{"formula": "Al7PAs6", "sg": "Imm2", "case": "+1% biaxial strain in the (001) plane", "xc": "PET-OMat-S (machine-learned potential)", "volume [Å³ per atom]": 23.4}
{"formula": "ordered ZnS0.75Te0.25", "sg": "Cm", "case": "at 4 GPa", "xc": "PBE+D3(BJ)", "volume [Å³ per atom]": 20.5}
{"formula": "ordered Si0.25Ge0.75O2", "sg": "Immm", "case": "-1.5% biaxial strain in the (001) plane", "xc": "rigid-ion Morse (force field)", "volume [Å³ per atom]": 9.0}
{"formula": "CdMnTe2", "sg": "R3m", "xc": "DFT (PBEsol)", "remark": "not the ground state", "volume [Å³ per atom]": 32.4}
{"formula": "YLuO3", "sg": "P3m1", "case": "+2% biaxial strain in the (11-20) plane", "xc": "PET-MAD-S 1.6 (machine-learned potential)", "volume [Å³ per atom]": 13.4}
{"formula": "ordered Li2Se0.25S0.75", "sg": "Pm-3m", "xc": "AM05", "volume [Å³ per atom]": 16.3}
{"formula": "anatase titanium(IV) oxide", "case": "-1% biaxial strain in the (100) plane", "xc": "SevenNet-l3i5 (machine-learned potential)", "volume [Å³ per atom]": 11.6, "expt.": "unstrained TiO2 (I41/amd): volume 11.17 Å³/atom (diffraction)"}
{"formula": "Pd4GeSi3", "sg": "Pm", "case": "-1% biaxial strain in the (010) plane", "xc": "DFT (PBE)", "volume [Å³ per atom]": 15.4}